Simulation summary

According to HSEsol, Sr3Fe2O5 (space group Immm) (+1% biaxial strain in the (001) plane) has a maximum site-projected spin moment of 3.348 μB. When Sr3Fe2O5 (Immm) is measured, the ordered moment is 2.76 μB (for Fe, at 1.4 K, by neutron diffraction, on a powder).

According to DFT-r2SCAN, RbInMn2F10 (space group Pmma) has a net magnetic moment μ of 0.57 Bohr magnetons per atom.